DFT results

formula  space group  system  method  remark  calculated smallest direct gap [eV]  measured
InAlO3  Cm  -0.8% biaxial strain in the (010) plane  HSE06@PBE  -  3.817  -
Ga3AlN4  P-43m  -1% uniaxial strain along [111]  PBE+SOC  -  2.228  Ga3AlN4 (alloy, P63mc): band gap = 3.95 eV (film, 106 nm, 300 K, spectroscopic ellipsometry)
PbS  -  freestanding sheet, keeping the PbSe lattice  HSE06@PBE  -  2.231  -
Pb₂WMoO₈  I4̄  -  HSE06@PBE  doubtful: the step to a band edge, which was taken from another method's bands, may not hold here  4.441  -